Q: What does r2SCAN+rVV10 give for K3Al2As3 (P21/m)?
A: The bulk modulus is 23 GPa.

Q: What does vdW-DF3-opt2 give for hexagonal GST-147 (P-3m1)?
A: The calculated band gap is 0.09 eV.
Experimentally, GeSb4Te7 (amorphous) has an optical gap of 0.5 eV (film, optical transmission).

Q: What does r²SCAN give for Ba2Ti5O9(001) surface (P4/mmm) (slab: large)?
A: The adsorption energy of H by r2SCAN is -0.647 eV.

Task: estimate the r2SCAN+rVV10 result for BaB2Se6 (Cmce).
Answer: calculated band gap 1.96 eV

Q: What does r²SCAN give for CeSiO4 (cerium(IV) silicate) (I41/amd)?
A: The volume is 12.7 Å³ per atom.
Experimentally, it has a volume of 12.49 Å³/atom (diffraction).

Q: What does r²SCAN give for LaRh5P2 (Immm)?
A: The magnetic moment is 0.00 μB per atom.

Q: What does r²SCAN give for Co8Ir (I4/mmm)?
A: The volume is 11.4 Å³ per atom.

Task: estimate the r2SCAN+rVV10 result for Ba2SnTe5 (Pnma).
Answer: bulk modulus 30 GPa

Q: What does r²SCAN give for MgFe6Ge6 (P6/mmm)?
A: The calculated band gap is 0.00 eV.

Task: estimate the PBEsol result for Zr3TiN (C2/m).
Answer: volume 17.7 Å³ per atom

Q: What does r2SCAN+rVV10 give for KAu6In4 (P-6)?
A: The formation energy is -0.26 eV per atom.

Q: What does r²SCAN give for Sc4Ni3Ru(110) surface (P4/mmm) (remark: on (110), S next to Ru and Sc, H to Ni and Sc)?
A: The energy of H2S's fragments side by side in r2SCAN is -3.13 eV.